Simulation summary

crystal & symmetry & case & expt. & method & remark & result \\
\hline
ordered SnS1.5Se0.5 & Pm, monoclinic & (100) in-plane biaxial strain of +3% & - & LDA & - & harmonic mean of the directional hole effective masses 0.456 m₀; strain energy 16.32 meV/atom; average of the two in-plane principal stresses (tension taken as positive) 3.675 GPa \\
Cs2Pb2Cl3I3 & P-4m2, tetragonal & - & - & r2SCAN+rVV10 & - & harmonic mean of the directional hole effective masses 0.202 m₀ \\
ordered CdS0.2Se0.8 & R3m, rhombohedral & (001) in-plane biaxial strain of +1% & - & rSCAN & - & harmonic mean of the directional hole effective masses 0.249 m₀; strain energy 1.564 meV/atom; average of the two in-plane principal stresses (tension taken as positive) 0.888 GPa \\
CsTlCl3 & Fm-3m, cubic & -2% uniaxial strain parallel to [111] & - & r2SCAN & - & harmonic mean of the directional hole effective masses 0.612 m₀; strain energy 0.468 meV/atom; uniaxial tensile stress (negative in compression) -0.216 GPa \\
ordered Na0.25Li1.75O & Cm, monoclinic & - & - & PBEsol & doubtful & harmonic mean of the directional hole effective masses 3.006 m₀ \\
K2SnCl6 & Fm-3m, cubic & under uniaxial strain of +2.4% in the [110] direction, other dimensions fixed & - & LDA & doubtful & harmonic mean of the directional hole effective masses 1.158 m₀ \\
BaCaHf2O6 & Pm & on the lattice of BaCaTi2O6 & - & r2SCAN & - & harmonic mean of the directional hole effective masses 0.848 m₀ \\
cubic CaZrO3 & Pm-3m, cubic & - & - & TASK & doubtful & harmonic mean of the directional hole effective masses 1.451 m₀ \\
FeGa3 & P4_2/mnm, tetragonal & (001) in-plane biaxial strain of +2% & - & r2SCAN & - & harmonic mean of the directional hole effective masses 0.854 m₀; strain energy 7.483 meV/atom; average of the two in-plane principal stresses (tension taken as positive) 3.804 GPa \\
Sr2ZrHfO6 & Amm2, orthorhombic & - & - & PBEsol+U & doubtful & harmonic mean of the directional hole effective masses 1.326 m₀ \\
YScGaN3 & C2/m, monoclinic & - & - & r2SCAN & - & harmonic mean of the directional hole effective masses 0.465 m₀ \\
CsMnCl3 & R-3m, rhombohedral & +3% uniaxial strain parallel to [1-100] & - & PBEsol & not the ground state; doubtful & harmonic mean of the directional hole effective masses 1.338 m₀ \\
MgZnTi2O6 & R3, rhombohedral & (0001) in-plane biaxial strain of +1% & - & PBE & doubtful & harmonic mean of the directional hole effective masses 2.026 m₀ \\
monoclinic HfO2 & P2_1/c, monoclinic & +0.8% uniaxial strain parallel to [010] & - & r2SCAN & - & harmonic mean of the directional hole effective masses 2.576 m₀ \\
Al2GeSiO7 & Cm, monoclinic & - & - & LDA & doubtful & harmonic mean of the directional hole effective masses 1.855 m₀ \\
ordered In0.25Al0.75N & P3m1, trigonal & - & - & PBE & - & harmonic mean of the directional hole effective masses 0.715 m₀ \\
CdTiO3 & Imma, orthorhombic & - & - & PBEsol & - & harmonic mean of the directional hole effective masses 1.675 m₀ \\
CsYSn2O6 & I-42m, tetragonal & - & - & PBEsol & doubtful & harmonic mean of the directional hole effective masses 2.018 m₀ \\
ordered Sn0.5Si0.5O2 & Cmmm, orthorhombic & [010], [100] shear strain component = +3% & - & PBEsol & - & harmonic mean of the directional hole effective masses 1.405 m₀; strain energy 1.727 meV/atom; σ_shear 1.862 GPa \\
Sn3GeSi2N8 & Pm, monoclinic & (100) in-plane biaxial strain of +1.5% & - & r2SCAN & doubtful & harmonic mean of the directional hole effective masses 1.770 m₀ \\
CaCdMnO4 & I4mm, tetragonal & - & - & PBEsol & - & harmonic mean of the directional hole effective masses 2.244 m₀; largest atomic spin magnetic moment 2.505 Bohr magnetons \\
CdCl2-type NiCl2 & R-3m & - & ordered moment = 2.11 μB (for Ni) & mBJ & - & harmonic mean of the directional hole effective masses 1.469 m₀; largest atomic spin magnetic moment 1.707 Bohr magnetons \\
SrPbHfTiO6 & I-4, tetragonal & (100) in-plane biaxial strain of +2% & - & PBE & doubtful & harmonic mean of the directional hole effective masses 1.060 m₀ \\
BaHgGeSe4 & Ama2 & +1.8% shear strain between [001] and [010] & - & PBEsol & - & harmonic mean of the directional hole effective masses 0.743 m₀ \\
Cd2Zn3S3Se2 & R3m, rhombohedral & - & - & PBEsol & - & harmonic mean of the directional hole effective masses 0.283 m₀ \\
ordered In0.125Ga0.875Se & P3m1, trigonal & [1-100], [0001] shear strain component = +1.2% & - & r2SCAN+D3(BJ) & - & harmonic mean of the directional hole effective masses 0.316 m₀; strain energy 0.114 meV/atom; σ_shear 0.119 GPa \\
InGa2AlO6 & R3, rhombohedral & - & - & PBE & doubtful & harmonic mean of the directional hole effective masses 1.681 m₀ \\
Sb2CO5 & Imm2 & at 1.5 GPa & - & LDA & - & harmonic mean of the directional hole effective masses 1.246 m₀ \\
In2GaAlS6 & P-6m2, hexagonal & at 2 GPa & - & LAK & doubtful & harmonic mean of the directional hole effective masses 1.158 m₀ \\
PbTiO3 & Pm-3m, cubic & using the PbHfO3 cell parameters & - & LDA & doubtful & harmonic mean of the directional hole effective masses 0.479 m₀ \\
Na2CuCl3 & P-3m1, trigonal & - & - & PBEsol & doubtful & harmonic mean of the directional hole effective masses 2.785 m₀ \\
tetragonal ZrOS & P4/nmm & +2% uniaxial strain along [110] & - & PW91 & - & harmonic mean of the directional hole effective masses 0.464 m₀ \\